{"compound": "nickel", "system": "ferromagnetic order", "method": "TPSS", "magnetic moment [Bohr magnetons per atom]": 0.66, "experiment": "Ni (fcc, Fm-3m): saturation moment per atom = 0.6 μB"}
{"compound": "L10 iron platinum", "space_group": "P4/mmm", "method": "WC", "remark": "doubtful: it includes the strain energy of another functional's geometry", "formation enthalpy [eV/atom]": -0.22, "experiment": "formation enthalpy = -45.9 kJ/mol (give or take 0.02)"}
{"compound": "Cs2SnICl5", "space_group": "I4mm", "system": "+3% biaxial strain in the (100) plane, other dimensions held", "method": "PBE", "calculated VBM–CBM gap [eV]": 1.81}
{"compound": "BaRu2As2", "space_group": "I4/mmm", "system": "pressure: 20 GPa", "method": "optB88-vdW", "DOS near EF (about ±0.2 eV) [states/eV per atom]": 0.364}